- Sc2AsSe [P63/mmc]: PET-OMAD-S (machine-learned potential) bulk modulus 84 GPa
- rock-salt thorium nitride: PET-OMat-S (machine-learned potential) volume 17.3 Å³ per atom; vs experimental value: volume 17.01 Å³/atom (diffraction)
- HoMn2Si2 [I4/mmm]: PBEsol+DMFT largest lasting moment of a d shell in the paramagnet 1.788 μB, largest instantaneous moment of a d shell 2.522 μB
- Mg5In(100) slab [Amm2], film thickness 4.8 Å: r2SCAN+SOC (remark: doubtful: it includes the strain energy of another functional's geometry) surface energy 0.79 J/m²
- YSc7N8 [Fm-3m], neutral point defect V_Sc (site 1 of 2), cell size N_atoms = 32: optB88-vdW (remark: doubtful) net spin moment of the cell 0.164 μB, largest spin moment on one atom 0.022 μB
- BaLaCuS2Se [Cmcm], neutral point defect Se_S, relative to the pure elements, supercell of 36 atoms: DFT (PBEsol) formation energy 0.30 eV
- Al2GaB3N6 [P31m], (10-10) surface, 8.6 Å film: DFT (PBEsol) calculated smallest direct gap 2.615 eV
- PtPd2Cu9 [P4/mmm], neutral point defect V_Pt, relative to the pure elements, supercell of 48 atoms: DFT-LDA (remark: doubtful: it includes the strain energy of another functional's geometry) formation energy 2.64 eV